DFT results

[PBE+D3] MgHgSeTe (#160) (remark: without LO-TO splitting): highest phonon wavenumber at q = 0 (without LO–TO splitting) = 258 cm⁻¹
[Stillinger-Weber (force field)] Cd₂SeTe (#160), ε_biax = -2% in the (0001) plane (remark: without LO-TO splitting): highest phonon wavenumber at q = 0 (without LO–TO splitting) = 247 cm⁻¹
[SevenNet-0 (machine-learned potential)] Au₃Fe (#12) (remark: doubtful: it relaxed to a cell whose proportions differ from the given one's by over 8%; without LO-TO splitting): highest phonon wavenumber at q = 0 (without LO–TO splitting) = 193 cm⁻¹
[DFT-r2SCAN] lead selenide, two-dimensional structure, in-plane uniaxial ε = -0.5%, ⊥ shortest lattice translation (remark: without LO-TO splitting): highest phonon wavenumber at q = 0 (without LO–TO splitting) = 178 cm⁻¹
[DFT (LDA)] TiTa (#65) (remark: without LO-TO splitting): highest phonon wavenumber at q = 0 (without LO–TO splitting) = 167 cm⁻¹
[MACE-MPA-0 (machine-learned potential)] CsCl-type ScRu, -3.6% axial strain along [001] at fixed cross-section (remark: without LO-TO splitting): highest phonon wavenumber at q = 0 (without LO–TO splitting) = 184 cm⁻¹
[DFT-PBEsol] SnSi₃ (#42), ε_biax = +1.5% in the (010) plane (remark: without LO-TO splitting): highest phonon wavenumber at q = 0 (without LO–TO splitting) = 466 cm⁻¹
[MACE-MPA-0 (machine-learned potential)] MnFe₂Pd₉ (#123) (remark: without LO-TO splitting): highest phonon wavenumber at q = 0 (without LO–TO splitting) = 202 cm⁻¹
[PBE+D4] α-copper indium diselenide (remark: without LO-TO splitting): highest phonon wavenumber at q = 0 (without LO–TO splitting) = 220 cm⁻¹; vs measured: highest zone-centre phonon 212 cm⁻¹ (unpolarised far-infrared reflectivity)
[DFT-PBEsol] BaAlGeH (#156) (remark: without LO-TO splitting): highest phonon wavenumber at q = 0 (without LO–TO splitting) = 1247 cm⁻¹; vs measured: highest zone-centre phonon 1250 cm⁻¹ (powder, infrared and inelastic neutron scattering)
[MACE-MPA-0 (machine-learned potential)] Mg₂HgS₂Se (#8) (remark: without LO-TO splitting): highest phonon wavenumber at q = 0 (without LO–TO splitting) = 321 cm⁻¹
[DFT-PBE] t-tellurium (remark: without LO-TO splitting): highest phonon wavenumber at q = 0 (without LO–TO splitting) = 130 cm⁻¹; vs measured: highest zone-centre phonon 141 cm⁻¹ (Raman at room temperature)
[PET-OMat-S (machine-learned potential)] LiRuIn₂ (#225) (remark: without LO-TO splitting): highest phonon wavenumber at q = 0 (without LO–TO splitting) = 323 cm⁻¹
[PBE+D3(BJ)] 2H-tungsten diselenide (#194), ε_biax = -1.2% in the (0001) plane (remark: without LO-TO splitting): highest phonon wavenumber at q = 0 (without LO–TO splitting) = 308 cm⁻¹; vs measured: unstrained WSe2 (P63/mmc): highest zone-centre phonon 310 cm⁻¹ (resonant Raman scattering)
[DFT-PBEsol] LT-TiPtGe, ε_biax = -1% in the (111) plane (remark: without LO-TO splitting): highest phonon wavenumber at q = 0 (without LO–TO splitting) = 255 cm⁻¹
[PET-OMat-S (machine-learned potential)] CoAgGe₂ (#31) (remark: without LO-TO splitting): highest phonon wavenumber at q = 0 (without LO–TO splitting) = 295 cm⁻¹